First-principles data

Ga4GeSb2Te [I-42m] / r2SCAN+rVV10 / lattice thermal conductivity along a at 300 K by the Boltzmann equation in r2SCAN 14.00 W/(m K) / lattice thermal conductivity along b at 300 K by the Boltzmann equation in r2SCAN 14.00 W/(m K) / lattice thermal conductivity along c at 300 K by the Boltzmann equation in r2SCAN 12.29 W/(m K) / free path beyond which half of the heat is carried at 300 K by the Boltzmann equation in r2SCAN 123.9 nm / mean lattice thermal conductivity with one isotope of each element at 300 K by the Boltzmann equation in r2SCAN 13.73 W/(m K) / share of the heat-carrying phonons' scattering that is by four-phonon collisions at 300 K by the Boltzmann equation in r2SCAN 11.5 %
CaAs2O6 [P-31m] / r2SCAN+rVV10 / lattice thermal conductivity along a at 300 K by the Boltzmann equation in r2SCAN 23.15 W/(m K) / lattice thermal conductivity along b at 300 K by the Boltzmann equation in r2SCAN 23.15 W/(m K) / lattice thermal conductivity along c at 300 K by the Boltzmann equation in r2SCAN 8.82 W/(m K) / free path beyond which half of the heat is carried at 300 K by the Boltzmann equation in r2SCAN 38.1 nm / mean lattice thermal conductivity with one isotope of each element at 300 K by the Boltzmann equation in r2SCAN 18.53 W/(m K) / share of the heat-carrying phonons' scattering that is by four-phonon collisions at 300 K by the Boltzmann equation in r2SCAN 3.0 %
monoclinic hafnia [P2_1/c] / r2SCAN meta-GGA / lattice thermal conductivity along a at 300 K by the Boltzmann equation in r2SCAN 12.29 W/(m K) / lattice thermal conductivity along b at 300 K by the Boltzmann equation in r2SCAN 13.86 W/(m K) / lattice thermal conductivity along c at 300 K by the Boltzmann equation in r2SCAN 10.58 W/(m K) / free path beyond which half of the heat is carried at 300 K by the Boltzmann equation in r2SCAN 38.1 nm / mean lattice thermal conductivity with one isotope of each element at 300 K by the Boltzmann equation in r2SCAN 12.40 W/(m K) / share of the heat-carrying phonons' scattering that is by four-phonon collisions at 300 K by the Boltzmann equation in r2SCAN 3.5 %; vs experimental value: thermal conductivity 1.14 W/(m K) (monoclinic)
CsSmMnSe3 (cesium samarium manganese selenide) [Cmcm] / r2SCAN+rVV10 (remark: without scattering by spins) / lattice thermal conductivity along a at 300 K by the Boltzmann equation in r2SCAN 2.26 W/(m K) / lattice thermal conductivity along b at 300 K by the Boltzmann equation in r2SCAN 0.66 W/(m K) / lattice thermal conductivity along c at 300 K by the Boltzmann equation in r2SCAN 1.31 W/(m K) / mean lattice thermal conductivity with one isotope of each element at 300 K by the Boltzmann equation in r2SCAN 1.44 W/(m K) / lattice thermal conductivity in its best direction at 300 K by the Boltzmann equation in r2SCAN 2.26 W/(m K)
KSrP (potassium strontium phosphide) [Pnma] / r2SCAN meta-GGA / lattice thermal conductivity along a at 300 K by the Boltzmann equation in r2SCAN 1.50 W/(m K) / lattice thermal conductivity along b at 300 K by the Boltzmann equation in r2SCAN 2.12 W/(m K) / lattice thermal conductivity along c at 300 K by the Boltzmann equation in r2SCAN 2.07 W/(m K) / free path beyond which half of the heat is carried at 300 K by the Boltzmann equation in r2SCAN 14.7 nm / mean lattice thermal conductivity with one isotope of each element at 300 K by the Boltzmann equation in r2SCAN 1.91 W/(m K) / share of the heat-carrying phonons' scattering that is by four-phonon collisions at 300 K by the Boltzmann equation in r2SCAN 14.0 %
CdAs2 [I4122] / r2SCAN meta-GGA / lattice thermal conductivity along a at 300 K by the Boltzmann equation in r2SCAN 2.66 W/(m K) / lattice thermal conductivity along b at 300 K by the Boltzmann equation in r2SCAN 2.66 W/(m K) / lattice thermal conductivity along c at 300 K by the Boltzmann equation in r2SCAN 4.97 W/(m K) / free path beyond which half of the heat is carried at 300 K by the Boltzmann equation in r2SCAN 61.1 nm / mean lattice thermal conductivity with one isotope of each element at 300 K by the Boltzmann equation in r2SCAN 3.45 W/(m K) / share of the heat-carrying phonons' scattering that is by four-phonon collisions at 300 K by the Boltzmann equation in r2SCAN 9.6 %
Ba2BiH (barium bismuth hydride) [P4/nmm] / r2SCAN meta-GGA / lattice thermal conductivity along a at 300 K by the Boltzmann equation in r2SCAN 1.94 W/(m K) / lattice thermal conductivity along b at 300 K by the Boltzmann equation in r2SCAN 1.94 W/(m K) / lattice thermal conductivity along c at 300 K by the Boltzmann equation in r2SCAN 1.36 W/(m K) / free path beyond which half of the heat is carried at 300 K by the Boltzmann equation in r2SCAN 12.9 nm / mean lattice thermal conductivity with one isotope of each element at 300 K by the Boltzmann equation in r2SCAN 1.75 W/(m K) / share of the heat-carrying phonons' scattering that is by four-phonon collisions at 300 K by the Boltzmann equation in r2SCAN 18.7 %
BaSrMgSb2 (barium strontium magnesium antimonide) [Cmc2_1] / r2SCAN+rVV10 / lattice thermal conductivity along a at 300 K by the Boltzmann equation in r2SCAN 2.57 W/(m K) / lattice thermal conductivity along b at 300 K by the Boltzmann equation in r2SCAN 1.50 W/(m K) / lattice thermal conductivity along c at 300 K by the Boltzmann equation in r2SCAN 1.69 W/(m K) / free path beyond which half of the heat is carried at 300 K by the Boltzmann equation in r2SCAN 20.8 nm / mean lattice thermal conductivity with one isotope of each element at 300 K by the Boltzmann equation in r2SCAN 1.94 W/(m K) / share of the heat-carrying phonons' scattering that is by four-phonon collisions at 300 K by the Boltzmann equation in r2SCAN 9.6 %
alpha-LiGaO2 [R-3m] / r2SCAN meta-GGA / lattice thermal conductivity along a at 300 K by the Boltzmann equation in r2SCAN 13.20 W/(m K) / lattice thermal conductivity along b at 300 K by the Boltzmann equation in r2SCAN 13.20 W/(m K) / lattice thermal conductivity along c at 300 K by the Boltzmann equation in r2SCAN 6.17 W/(m K) / free path beyond which half of the heat is carried at 300 K by the Boltzmann equation in r2SCAN 18.8 nm / mean lattice thermal conductivity with one isotope of each element at 300 K by the Boltzmann equation in r2SCAN 10.98 W/(m K) / share of the heat-carrying phonons' scattering that is by four-phonon collisions at 300 K by the Boltzmann equation in r2SCAN 9.7 %; vs experimental value: LiGaO2 (Pna21): thermal conductivity 17 W/(m K) (single crystal, 295 K, 3-omega)
CuVF6 (copper vanadium fluoride) [P-1] / r2SCAN meta-GGA (remark: without scattering by spins) / lattice thermal conductivity along a at 300 K by the Boltzmann equation in r2SCAN 4.15 W/(m K) / lattice thermal conductivity along b at 300 K by the Boltzmann equation in r2SCAN 3.18 W/(m K) / lattice thermal conductivity along c at 300 K by the Boltzmann equation in r2SCAN 6.10 W/(m K) / mean lattice thermal conductivity with one isotope of each element at 300 K by the Boltzmann equation in r2SCAN 4.11 W/(m K) / lattice thermal conductivity in its best direction at 300 K by the Boltzmann equation in r2SCAN 6.11 W/(m K)
GaAlSb2 (gallium aluminum antimonide) [R3m] / r2SCAN meta-GGA / lattice thermal conductivity along a at 300 K by the Boltzmann equation in r2SCAN 42.00 W/(m K) / lattice thermal conductivity along b at 300 K by the Boltzmann equation in r2SCAN 42.00 W/(m K) / lattice thermal conductivity along c at 300 K by the Boltzmann equation in r2SCAN 38.54 W/(m K) / free path beyond which half of the heat is carried at 300 K by the Boltzmann equation in r2SCAN 871.2 nm / mean lattice thermal conductivity with one isotope of each element at 300 K by the Boltzmann equation in r2SCAN 41.75 W/(m K) / share of the heat-carrying phonons' scattering that is by four-phonon collisions at 300 K by the Boltzmann equation in r2SCAN 16.9 %
ferroelectric orthorhombic zirconium dioxide / r2SCAN meta-GGA / lattice thermal conductivity along a at 300 K by the Boltzmann equation in r2SCAN 8.21 W/(m K) / lattice thermal conductivity along b at 300 K by the Boltzmann equation in r2SCAN 7.78 W/(m K) / lattice thermal conductivity along c at 300 K by the Boltzmann equation in r2SCAN 9.73 W/(m K) / free path beyond which half of the heat is carried at 300 K by the Boltzmann equation in r2SCAN 31.1 nm / mean lattice thermal conductivity with one isotope of each element at 300 K by the Boltzmann equation in r2SCAN 8.66 W/(m K) / share of the heat-carrying phonons' scattering that is by four-phonon collisions at 300 K by the Boltzmann equation in r2SCAN 2.6 %; vs experimental value: ZrO2 (phase not stated): thermal conductivity 2.1 W/(m K) (ceramic, 298 K), thermal conductivity 2.09 W/(m K) (ceramic, 293 K, 3-10% porosity)
zinc-blende beryllium sulphide [F-43m] / r2SCAN meta-GGA / lattice thermal conductivity along a at 300 K by the Boltzmann equation in r2SCAN 149.84 W/(m K) / lattice thermal conductivity along b at 300 K by the Boltzmann equation in r2SCAN 149.84 W/(m K) / lattice thermal conductivity along c at 300 K by the Boltzmann equation in r2SCAN 149.84 W/(m K) / free path beyond which half of the heat is carried at 300 K by the Boltzmann equation in r2SCAN 153.6 nm / mean lattice thermal conductivity with one isotope of each element at 300 K by the Boltzmann equation in r2SCAN 162.44 W/(m K) / share of the heat-carrying phonons' scattering that is by four-phonon collisions at 300 K by the Boltzmann equation in r2SCAN 5.2 %
Cu2ZnGeTeS3 [Cm] / r2SCAN+rVV10 / lattice thermal conductivity along a at 300 K by the Boltzmann equation in r2SCAN 7.91 W/(m K) / lattice thermal conductivity along b at 300 K by the Boltzmann equation in r2SCAN 6.10 W/(m K) / lattice thermal conductivity along c at 300 K by the Boltzmann equation in r2SCAN 6.90 W/(m K) / free path beyond which half of the heat is carried at 300 K by the Boltzmann equation in r2SCAN 142.9 nm / mean lattice thermal conductivity with one isotope of each element at 300 K by the Boltzmann equation in r2SCAN 6.97 W/(m K) / share of the heat-carrying phonons' scattering that is by four-phonon collisions at 300 K by the Boltzmann equation in r2SCAN 13.8 %
ZnBe2Te3 [Cc] / r2SCAN meta-GGA / lattice thermal conductivity along a at 300 K by the Boltzmann equation in r2SCAN 18.09 W/(m K) / lattice thermal conductivity along b at 300 K by the Boltzmann equation in r2SCAN 16.04 W/(m K) / lattice thermal conductivity along c at 300 K by the Boltzmann equation in r2SCAN 17.87 W/(m K) / free path beyond which half of the heat is carried at 300 K by the Boltzmann equation in r2SCAN 212.8 nm / mean lattice thermal conductivity with one isotope of each element at 300 K by the Boltzmann equation in r2SCAN 18.83 W/(m K) / share of the heat-carrying phonons' scattering that is by four-phonon collisions at 300 K by the Boltzmann equation in r2SCAN 7.3 %
half-Heusler ZrPtSn / r2SCAN meta-GGA / lattice thermal conductivity along a at 300 K by the Boltzmann equation in r2SCAN 16.51 W/(m K) / lattice thermal conductivity along b at 300 K by the Boltzmann equation in r2SCAN 16.51 W/(m K) / lattice thermal conductivity along c at 300 K by the Boltzmann equation in r2SCAN 16.51 W/(m K) / free path beyond which half of the heat is carried at 300 K by the Boltzmann equation in r2SCAN 61.8 nm / mean lattice thermal conductivity with one isotope of each element at 300 K by the Boltzmann equation in r2SCAN 17.39 W/(m K) / share of the heat-carrying phonons' scattering that is by four-phonon collisions in r2SCAN at 300 K 5.24 %
beta-Mg3As2 [P-3m1] / r2SCAN meta-GGA / lattice thermal conductivity along a at 300 K by the Boltzmann equation in r2SCAN 1.87 W/(m K) / lattice thermal conductivity along b at 300 K by the Boltzmann equation in r2SCAN 1.87 W/(m K) / lattice thermal conductivity along c at 300 K by the Boltzmann equation in r2SCAN 2.12 W/(m K) / free path beyond which half of the heat is carried at 300 K by the Boltzmann equation in r2SCAN 8.8 nm / mean lattice thermal conductivity with one isotope of each element at 300 K by the Boltzmann equation in r2SCAN 1.97 W/(m K) / share of the heat-carrying phonons' scattering that is by four-phonon collisions at 300 K by the Boltzmann equation in r2SCAN 15.3 %
LaSbS3 [P21/c] / r2SCAN+rVV10 / lattice thermal conductivity along a at 300 K by the Boltzmann equation in r2SCAN 0.77 W/(m K) / lattice thermal conductivity along b at 300 K by the Boltzmann equation in r2SCAN 1.14 W/(m K) / lattice thermal conductivity along c at 300 K by the Boltzmann equation in r2SCAN 0.86 W/(m K) / free path beyond which half of the heat is carried at 300 K by the Boltzmann equation in r2SCAN 7.4 nm / mean lattice thermal conductivity with one isotope of each element at 300 K by the Boltzmann equation in r2SCAN 0.89 W/(m K) / share of the heat-carrying phonons' scattering that is by four-phonon collisions at 300 K by the Boltzmann equation in r2SCAN 16.0 %
delafossite CuRhO2 [R-3m] / r2SCAN meta-GGA / lattice thermal conductivity along a at 300 K by the Boltzmann equation in r2SCAN 77.47 W/(m K) / lattice thermal conductivity along b at 300 K by the Boltzmann equation in r2SCAN 77.47 W/(m K) / lattice thermal conductivity along c at 300 K by the Boltzmann equation in r2SCAN 77.95 W/(m K) / free path beyond which half of the heat is carried at 300 K by the Boltzmann equation in r2SCAN 107.0 nm / mean lattice thermal conductivity with one isotope of each element at 300 K by the Boltzmann equation in r2SCAN 79.90 W/(m K) / share of the heat-carrying phonons' scattering that is by four-phonon collisions at 300 K by the Boltzmann equation in r2SCAN 20.5 %
perovskite calcium hafnate / r2SCAN meta-GGA / lattice thermal conductivity along a at 300 K by the Boltzmann equation in r2SCAN 4.45 W/(m K) / lattice thermal conductivity along b at 300 K by the Boltzmann equation in r2SCAN 5.03 W/(m K) / lattice thermal conductivity along c at 300 K by the Boltzmann equation in r2SCAN 5.24 W/(m K) / free path beyond which half of the heat is carried at 300 K by the Boltzmann equation in r2SCAN 31.1 nm / mean lattice thermal conductivity with one isotope of each element at 300 K by the Boltzmann equation in r2SCAN 4.94 W/(m K) / share of the heat-carrying phonons' scattering that is by four-phonon collisions at 300 K by the Boltzmann equation in r2SCAN 10.1 %
chalcopyrite magnesium silicon phosphide / r2SCAN meta-GGA / lattice thermal conductivity along a at 300 K by the Boltzmann equation in r2SCAN 26.58 W/(m K) / lattice thermal conductivity along b at 300 K by the Boltzmann equation in r2SCAN 26.58 W/(m K) / lattice thermal conductivity along c at 300 K by the Boltzmann equation in r2SCAN 26.00 W/(m K) / free path beyond which half of the heat is carried at 300 K by the Boltzmann equation in r2SCAN 201.7 nm / mean lattice thermal conductivity with one isotope of each element at 300 K by the Boltzmann equation in r2SCAN 27.00 W/(m K) / share of the heat-carrying phonons' scattering that is by four-phonon collisions at 300 K by the Boltzmann equation in r2SCAN 6.0 %
TiW2O8 (titanium tungsten oxide) [C2/c] / r2SCAN meta-GGA / lattice thermal conductivity along a at 300 K by the Boltzmann equation in r2SCAN 2.66 W/(m K) / lattice thermal conductivity along b at 300 K by the Boltzmann equation in r2SCAN 2.66 W/(m K) / lattice thermal conductivity along c at 300 K by the Boltzmann equation in r2SCAN 2.45 W/(m K) / free path beyond which half of the heat is carried at 300 K by the Boltzmann equation in r2SCAN 4.0 nm / mean lattice thermal conductivity with one isotope of each element at 300 K by the Boltzmann equation in r2SCAN 2.60 W/(m K) / share of the heat-carrying phonons' scattering that is by four-phonon collisions at 300 K by the Boltzmann equation in r2SCAN 5.5 %
Bi6IrO12 [R-3] / r2SCAN meta-GGA (remark: without scattering by spins) / lattice thermal conductivity along a at 300 K by the Boltzmann equation in r2SCAN 1.59 W/(m K) / lattice thermal conductivity along b at 300 K by the Boltzmann equation in r2SCAN 1.59 W/(m K) / lattice thermal conductivity along c at 300 K by the Boltzmann equation in r2SCAN 2.25 W/(m K) / mean lattice thermal conductivity with one isotope of each element at 300 K by the Boltzmann equation in r2SCAN 1.81 W/(m K) / lattice thermal conductivity in its best direction at 300 K by the Boltzmann equation in r2SCAN 2.25 W/(m K)
CuPt-ordered GaAlAs2 / r2SCAN+rVV10 / lattice thermal conductivity along a at 300 K by the Boltzmann equation in r2SCAN 46.19 W/(m K) / lattice thermal conductivity along b at 300 K by the Boltzmann equation in r2SCAN 46.19 W/(m K) / lattice thermal conductivity along c at 300 K by the Boltzmann equation in r2SCAN 39.65 W/(m K) / free path beyond which half of the heat is carried at 300 K by the Boltzmann equation in r2SCAN 187.4 nm / mean lattice thermal conductivity with one isotope of each element at 300 K by the Boltzmann equation in r2SCAN 44.81 W/(m K) / share of the heat-carrying phonons' scattering that is by four-phonon collisions in r2SCAN with dispersion forces at 300 K 10.3 %; vs experimental value: Al0.5Ga0.5As (alloy, F-43m): thermal conductivity 11 W/(m K) (alloy)